{"formula": "HfSn3O8", "sg": "Pmmm", "case": "at 3 GPa", "xc": "r²SCAN", "electron band mass [m_0]": 0.23}
{"formula": "FeSn", "sg": "P6/mmm, hexagonal", "case": "in the FeGe lattice", "xc": "PW91", "average DOS within approximately ±0.2 eV of the Fermi level [states/eV per atom]": 0.847, "electron spin polarization in an energy window around EF [%]": -65.10, "largest single-site spin moment (m_max) [Bohr magnetons]": 1.266, "expt.": "unstrained FeSn (hexagonal, P6/mmm): ordered moment = 1.5 μB (for Fe, neutron diffraction)"}
{"formula": "ordered Sn0.5Ge0.5Se", "sg": "R-3m, rhombohedral", "case": "under +1.8% shear between [11-20] and [1-100]", "xc": "rev-vdW-DF2", "strain energy Es [meV per atom]": 0.953, "shear stress [GPa]": 0.659}
{"formula": "HfZrTi2O8", "sg": "C2/m", "case": "+0.5% biaxial strain in the (100) plane", "xc": "PBEsol", "remark": "doubtful", "electron band mass [m_0]": 0.94}
{"formula": "RuCo3Ge2Si2", "sg": "Cm, monoclinic", "xc": "MACE-MPA-0 (machine-learned potential)", "lowest q = 0 optical phonon frequency ν_opt (minus sign if imaginary) [cm-1]": 104.7}
{"formula": "gamma-Ge3N4", "xc": "PBEsol", "remark": "doubtful", "ΔE relative to P31c [meV per atom]": 60.20}
{"formula": "ZrMoN2", "sg": "R-3m, rhombohedral", "case": "+1.5% (10-10) biaxial strain", "xc": "PBE", "ε⊥ (normal to the (10-10) plane) [%]": -1.658}
{"formula": "CuAlCl4", "sg": "P-42c, tetragonal", "case": "under +3% shear between [001] and [110]", "xc": "PBEsol", "lowest q = 0 optical phonon frequency ν_opt (minus sign if imaginary) [cm-1]": 52.39, "average high-frequency dielectric constant": 3.171, "orientationally averaged refractive index in the long-wavelength limit": 1.781}
{"formula": "Cs3Sr", "sg": "Pm-3m, cubic", "case": "in the Rb3Sr lattice", "xc": "optB88-vdW", "elastic constant C44 [GPa]": 3.85, "Hill-averaged Poisson ratio": 0.268}
{"formula": "SiCN2H5BrCl2", "sg": "Pmm2, orthorhombic", "case": "under an applied pressure of 0.5 GPa", "xc": "HSE06@PBE", "theoretical direct band gap [eV]": 1.789}
{"formula": "MgSnZn2O4", "sg": "C2/m, monoclinic", "case": "under an applied pressure of 8 GPa", "xc": "r²SCAN", "maximum first-shell Mg–neighbour separation r_max [Å]": 2.110, "volume strain εV [%]": -6.643}
{"formula": "Na2ZnSe2", "sg": "Ibam", "xc": "PET-OMat-S+D3(BJ) (machine-learned potential)", "V/N [Å3/atom]": 22.8}
{"formula": "CuTaCo2", "sg": "P4/mmm, tetragonal", "xc": "PBE", "E_form [eV/atom]": -0.09}
{"formula": "In2MoO6", "sg": "P4_2/mnm, tetragonal", "xc": "PBE", "elastic constant C13 [GPa]": 114.8, "elastic constant C33 [GPa]": 332.4, "elastic constant C44 [GPa]": 59.46, "Hill-averaged Poisson ratio": 0.319, "polycrystalline longitudinal elastic wave velocity vl [km/s]": 6.397, "transverse sound velocity vt of the polycrystalline aggregate [km/s]": 3.298}
{"formula": "KSrCO3F", "sg": "P-6m2, hexagonal", "case": "+1% (11-20) biaxial strain", "xc": "LAK", "theoretical direct band gap [eV]": 4.175, "expt.": "unstrained KSrCO3F (P-6m2): optical gap = 6.36 eV (single crystal, UV transmission cut-off wavelength)"}
{"formula": "SnZn3O4", "sg": "P3m1, trigonal", "xc": "PBEsol", "unit-cell edge length a [Å]": 3.276, "unit-cell parameter c [Å]": 11.38, "density [g/cm³]": 5.951, "mean nearest-neighbour (NN) spacing [Å]": 2.008}